Calculated properties

GFN1-xTB (tight binding) predicts that SnC9Si6 (P3m1) (remark: without LO-TO splitting) has a highest-frequency Γ mode without LO–TO splitting of 1195 cm^-1.
DFT (PBEsol) predicts that SnSi3O8 (P3m1) (remark: without LO-TO splitting) has a highest-frequency Γ mode without LO–TO splitting of 1205 cm^-1.
DFT (r2SCAN) gives rock-salt CsCl (remark: without LO-TO splitting) a highest-frequency Γ mode without LO–TO splitting of 103 cm^-1. Measurements on CsCl (Pm-3m) find a highest zone-centre phonon of 101 cm⁻¹ (film, far-infrared transmission).
DFT (PBEsol) predicts that SnC (Pnnm) (remark: without LO-TO splitting) has a highest-frequency Γ mode without LO–TO splitting of 969 cm^-1.
PET-OMAD-S+D3(BJ) (machine-learned potential) gives W4Se5Te3 (P3m1) (remark: without LO-TO splitting) a highest-frequency Γ mode without LO–TO splitting of 300 cm^-1.
MACE-MPA-0 (machine-learned potential) gives CeOSe (F-43m) (remark: without LO-TO splitting) a highest-frequency Γ mode without LO–TO splitting of 210 cm^-1.
PET-MAD-S 1.6 (machine-learned potential) gives Mg3SeTe2 (Imm2) (remark: without LO-TO splitting) a highest-frequency Γ mode without LO–TO splitting of 287 cm^-1.
Stillinger-Weber (force field) predicts that CdHgZnSe3 (Imm2) (remark: without LO-TO splitting) has a highest-frequency Γ mode without LO–TO splitting of 307 cm^-1.
PET-OMat-S (machine-learned potential) predicts that Ir5B4 (P63/mmc) (remark: without LO-TO splitting) has a highest-frequency Γ mode without LO–TO splitting of 550 cm^-1.
DFT (r2SCAN) gives W2Ta (P-3m1) (remark: without LO-TO splitting) a highest-frequency Γ mode without LO–TO splitting of 192 cm^-1.
MACE-MPA-0 (machine-learned potential) predicts that Ba3Zr2TiO9 (P4/mmm) (remark: without LO-TO splitting) has a highest-frequency Γ mode without LO–TO splitting of 744 cm^-1.
PET-OMat-S+D3(BJ) (machine-learned potential) gives In4GaAlSb6 (Cm) (remark: without LO-TO splitting) a highest-frequency Γ mode without LO–TO splitting of 301 cm^-1.